With r²SCAN+D3(BJ), we obtain for an atomically thin sheet of monoclinic W4MoS7Se3 (Cm, No. 8) (1L) (remark: doubtful) an EA of 4.0 eV.
With DFT (LDA), we obtain for Mg substituting for Al (next to 4 N) in Al3N2As (P63mc) (1 in 24) a mean density of states in a window of roughly ±0.4 eV centred on E_F of 0.092 states/eV per atom.
With EV93, we obtain for a (101) slab of tetragonal Zr4CuGa (P4/mcc, No. 124) (8.1 Å slab) a mean density of states in a window of roughly ±0.2 eV centred on E_F of 1.091 states/eV per atom.
With PET-OMat-S (machine-learned potential), we obtain for tetragonal Ta4Ru5Zn (P4/mmm, No. 123) an incompressibility of 221 GPa.
With r²SCAN+D3(BJ), we obtain for triclinic Ta2AgF12 (P-1, No. 2) a lattice parameter a of 5.044 Å, a lattice constant b of 5.468 Å, a unit-cell parameter c of 8.871 Å, a density of 5.386 g cm⁻³, an average nearest-neighbour interatomic distance of 1.919 Å and a mean interlayer spacing ⟨d⟩ of 8.598 Å. Measurements on it find a = 9.044, b = 5.596, c = 5.198 Å (diffraction, on the paper's own axes).
With BEEF-vdW, we obtain for rhombohedral Ni2CuGe4 (R-3m, No. 166) a mean density of states in a window of roughly ±0.2 eV centred on E_F of 0.376 states/eV per atom.
Calculations on a film, in (110) orientation, of VWFe2 (around 8 angstroms thick, outermost iron swapped out for manganese) with DFT (PBEsol) (remark: doubtful) yield a calculated band gap of 0.0 eV.
Calculations on an atomically thin sheet of tetragonal BiOBr (P4/nmm, No. 129) (3 layers thick) with HSE06+D3 yield a calculated band gap of 3.2 eV. Measurements on bulk BiOBr (P4/nmm) find a band gap of 2.8 eV.
With DFT (r2SCAN), we obtain for a gold-for-rhodium substitution in cubic HfRhNi4 (F-43m, No. 216) (1/4 substitution) a mean density of states in a window of roughly ±0.4 eV centred on E_F of 1.067 states/eV per atom.
Calculations on a neutral palladium monovacancy in hexagonal YPtPdIn (P63mc, No. 186) (supercell size: 32 atoms, reference: pure elements) with DFT (PBEsol) yield a formation energy of 1.5 eV.
Calculations on trigonal LaRh2O6 (P-31m, No. 162) with MACE-MPA-0 (machine-learned potential) yield an E_f of -1.6 eV atom⁻¹.
With DFT (r2SCAN), we obtain for a neutral cobalt monovacancy (site 2 of 4) in trigonal TaNb3Co8 (P3m1, No. 156) (36-atom supercell) a mean radial displacement of the defect's first coordination shell (positive outward) of -0.069 Å and a largest host-atom relaxation distance of 0.085 Å.
Calculations on a neutral Fe vacancy (next to 4 Co and 4 Fe) in MnFe3Co (I4mm) (25-atom cell) with mBEEF yield a mean density of states in a window of roughly ±0.4 eV centred on E_F of 0.628 states/eV per atom, a spin polarization near the Fermi level of 0.55 %, a net spin magnetisation per cell of 46.62 Bohr magnetons and a maximum local spin moment of 2.779 Bohr magnetons.
With PET-MAD-S 1.6 (machine-learned potential), we obtain for a platinum-for-rhodium substitution in tetragonal CdRh2O4 (I41/amd, No. 141) (1/8 substitution) a substitution energy E_sub of 1.3 eV.
Calculations on neutral interstitial zinc in tetragonal Y2NiZn7 (P-4m2, No. 115) (30-atom supercell) with r²SCAN+rVV10 yield a mean density of states in a window of roughly ±0.4 eV centred on E_F of 0.504 states/eV per atom.
With DFT (PBEsol), we obtain for a neutral indium monovacancy in tetragonal Ir6InAl (P4/mmm, No. 123) (supercell size: 32 atoms, reference: pure elements) a formation energy of 2.2 eV.
Calculations on a (101) slab of tetragonal Sr5CaZn4 (P4/mmm, No. 123) (11.3 Å slab) with rev-vdW-DF2 yield a work function φ of 3.0 eV.
With DFT (PBEsol), we obtain for inverse Heusler Fe2CoGe an incompressibility of 226 GPa.
Calculations on neutral interstitial lanthanum in tetragonal La2Pd4Zn3In (P-4m2, No. 115) (30-atom supercell) with HSEsol yield a mean density of states in a window of roughly ±0.4 eV centred on E_F of 0.464 states/eV per atom.
Calculations on the (010) surface of BaAgBiS3 (P21/m) (8.2 Å film) with hybrid DFT (HSE06) yield a valence band maximum below the vacuum level of 5.3 eV.
Calculations on a (100) slab of tetragonal KNaGdTaO5 (P4/nmm, No. 129) (11.3 Å slab) with DFT (PBEsol) yield a magnetization M of 0.8 Bohr magnetons per atom.
Calculations on tetragonal ZrNiSi (I4/mmm, No. 139) with rMS-RPBEl yield a mean density of states in a window of roughly ±0.2 eV centred on E_F of 0.674 states/eV per atom.
With DFT (r2SCAN), we obtain for rhombohedral KInSbH (R3m, No. 160) a calculated largest spacing between adjacent energy levels near the Fermi level of 1.191 eV and a calculated energy gap between occupied and unoccupied states of 1.191 eV.
With EAM (force field), we obtain for a (10-10) slab of trigonal Pd3AgCu2 (P-3m1, No. 164) (4.7 Å slab) a surface formation energy of 1.6 J/m².
With mBEEF, we obtain for Hg substituting for Ag (8-fold site) in Ag2ZnAlF7 (Imma) (1 in 8) (remark: doubtful: it includes the strain energy of another functional's geometry) a substitution energy E_sub of 1.0 eV.
Calculations on tetragonal PbZnO2 (P4mm, No. 99) with DFT (LDA) yield a calculated band gap of 0.4 eV.
Calculations on neutral antisite cadmium on the chlorine sublattice in trigonal TlCdCrCl6 (P312, No. 149) (27-atom supercell) with r²SCAN+rVV10 yield a net spin magnetisation per cell of 10 Bohr magnetons and a maximum local spin moment of 3.503 Bohr magnetons.
Calculations on cubic V3CrPt12 (Im-3m, No. 229) with DFT (r2SCAN) yield a mean density of states in a window of roughly ±0.4 eV centred on E_F of 0.929 states/eV per atom, a spin polarization near the Fermi level of 52.91 %, a G_VRH of 114.9 GPa, an isotropic Young's modulus in the Voigt–Reuss–Hill (VRH) scheme of 298.8 GPa, a highest Γ-point phonon frequency of the simulation cell of 218.5 cm⁻¹ and a maximum local spin moment of 3.446 Bohr magnetons.
With PET-OMAD-S (machine-learned potential), we obtain for the (100) surface of InAl4PSb4 (I-4) (9.6 Å film) a surface formation energy of 0.9 J/m².
Calculations on a (100) film of MoRu2Ni (about 8 Å thick ({11-20} on the underlying hexagonal axes), with Pt for the outermost Ni) with HSEsol yield a calculated band gap of 0.0 eV.
Calculations on a neutral aluminum monovacancy in trigonal Ga3AlSe2S2 (P3m1, No. 156) (32-atom supercell) with r²SCAN+D4 yield a maximum local spin moment of 0.071 Bohr magnetons.
Calculations on a (010) slab of orthorhombic WSnS3Te (Imm2, No. 44) (8.7 Å slab) with DFT (PBEsol) yield a calculated minimum direct band gap of 0.429 eV.